DFT results

- lithium scandate [No. 92]: optB88-vdW ΔE$_f$ -3.20 eV/atom
- rock-salt indium nitride: DFT (PBEsol) polycrystalline shear modulus in the Voigt-Reuss-Hill approximation 104.8 GPa, isotropic Young's modulus in the Voigt–Reuss–Hill (VRH) scheme 263.2 GPa, elastic tensor component C$_{11}$ 287.9 GPa, elastic tensor component C$_{12}$ 124.9 GPa, elastic tensor component C$_{44}$ 124.1 GPa, Poisson's ratio (Hill) 0.255
- Si$_5$C$_4$Ge [No. 156]: MACE-MPA-0 (machine-learned potential) (remark: doubtful: the cell is unstable against strain in DFT) elastic tensor component C$_{11}$ 313.7 GPa, elastic tensor component C$_{12}$ 106.4 GPa, elastic tensor component C$_{13}$ 47.68 GPa, elastic tensor component C$_{33}$ 138.8 GPa, elastic tensor component C$_{44}$ -8.54 GPa
- PZT 50/50 [No. 123], on the lattice of Ba2ZrTiO6: DFT (PBEsol) directionally averaged hole effective mass (harmonic mean) 0.451 m₀
- B2 PdAl: MACE-MPA-0 (machine-learned potential) ΔE$_f$ -0.88 eV/atom [expt.: PdAl (phase not stated): formation enthalpy = -39 kcal/mol (298 K)]
- Ga$_6$P$_2$AsSb$_3$ [No. 6]: AM05 (remark: doubtful: it includes the strain energy of another functional's geometry) ΔE$_f$ -0.20 eV/atom
- Ge$_3$Si [No. 12]: GFN1-xTB (tight binding) V/N 23.7 Å^3/atom
- AlWCN [P3m1]: PET-OMAD-S (machine-learned potential) elastic tensor component C$_{44}$ 25.00 GPa, Poisson's ratio (Hill) 0.390, polycrystalline P-wave velocity 5.835 km s⁻¹, S-wave velocity of the polycrystalline material 2.477 km s⁻¹, θ$_D$ from the mean sound velocity 367.0 K
- CsBr [P63/mmc]: PET-MAD-S 1.6 (machine-learned potential) incompressibility 8 GPa [expt.: CsBr (cesium chloride, Pm-3m): bulk modulus = 15.93 GPa (single crystal, from stiffness constants)]
- Ge$_2$SeTe [No. 166], at 0.5 GPa: GLLB-SC calculated minimum direct energy gap 0.593 eV
- LiPdAl$_2$ [No. 225]: DFT (PBEsol) ΔE$_f$ -0.65 eV/atom
- SrCaO$_2$ [No. 166], +2.4% uniaxial strain along [0001]: DFT (PBEsol) average electron effective mass 0.54 m₀
- InGa$_2$AlO$_6$ [No. 146], +1% biaxial strain in the (0001) plane, other dimensions held: PW91 calculated minimum direct energy gap 2.296 eV
- ScBN$_2$ [No. 156]: DFT (PBE) V/N 10.3 Å^3/atom
- CuAlTi2O6 [R3], -2.25% biaxial strain in the (0001) plane, other dimensions held: DFT (r2SCAN) (remark: without LO-TO splitting) highest Γ-point phonon frequency 772 cm⁻¹
- Cd$_3$PAs [No. 67]: DFT (PBEsol) V/N 24.3 Å^3/atom
- Pd$_5$GaAs [No. 123], -1% uniaxial strain along [110]: DFT (PBEsol) density of states within about 0.2 eV of the Fermi energy 0.123 states/eV per atom, strain-induced change in total energy 1.070 meV per atom, axial stress under uniaxial loading (tensile positive) -2.202 GPa
- SiSn [I-4m2]: DFT (LDA) V/N 20.9 Å^3/atom
- ferroelectric lithium niobate: DFT (PBEsol) ε$_s$ 38.4 [expt.: static permittivity = 28 (single crystal, along polar axis)]
- Ti$_2$N$_2$O [No. 36]: vdW-DF calculated bandgap energy 2.05 eV
- MgTl$_2$C$_2$ [No. 164]: revPBE+D3(BJ) V/N 16.3 Å^3/atom
- In5AlP2As4 [Pm]: PET-MAD-S 1.6 (machine-learned potential) θ$_D$ from the mean sound velocity 266.2 K
- fcc palladium: DFT (PBEsol) elastic tensor component C$_{44}$ 76.74 GPa, Poisson's ratio (Hill) 0.381, polycrystalline P-wave velocity 4.759 km s⁻¹, S-wave velocity of the polycrystalline material 2.090 km s⁻¹, θ$_D$ from the mean sound velocity 287.9 K [expt.: C44 = 72 GPa (single crystal), Poisson's ratio = 0.39 (polycrystal, 295 K), longitudinal speed of sound = 4540 m/s (fcc, 293 K), transverse speed of sound = 1900 m/s (fcc), Debye temperature = 275 K (fcc, calorimetric, approximate)]
- CuMg$_4$As$_3$ [No. 187]: PBE+D3 (remark: doubtful: it includes the strain energy of another functional's geometry) ΔE$_f$ -0.26 eV/atom
- Zr$_3$GeO$_8$ [No. 10]: hybrid DFT (HSE06) calculated minimum direct energy gap 3.882 eV
- MgGeN2 [R3m], -0.75% biaxial strain in the (0001) plane: PBE0@PBE calculated minimum direct energy gap 2.236 eV [expt.: MgGeN2 (Pna21): band gap = 4.28 eV (film, optical transmittance)]
- In$_4$PAs$_2$Sb [No. 38], -1.6% uniaxial strain along [010]: DFT (r2SCAN) V/N 29.2 Å^3/atom
- CuGaAsCl [No. 24], at 4 GPa: PET-OMAD-S (machine-learned potential) V/N 20.0 Å^3/atom
- Ir$_4$GeSi$_3$ [No. 6]: PET-OMat-S (machine-learned potential) polycrystalline shear modulus in the Voigt-Reuss-Hill approximation 78.73 GPa, isotropic Young's modulus in the Voigt–Reuss–Hill (VRH) scheme 208.5 GPa
- TiVO4 [P21/m], -3% uniaxial strain along [010]: DFT (PBEsol) cell parameter a 5.725 angstrom, b-axis lattice constant 3.559 angstrom, cell length c 9.193 angstrom, volumetric mass density 2.888 g/cm3, average nearest-neighbor distance 1.778 angstrom, minimum first-shell distance around O 1.691 angstrom
- CuMgO2 [#187]: DFT (PBE) V/N 11.2 Å^3/atom
- Ge$_2$SSe, 2D form, -1.2% biaxial strain in its plane: HSE06@PBE calculated minimum direct energy gap 1.831 eV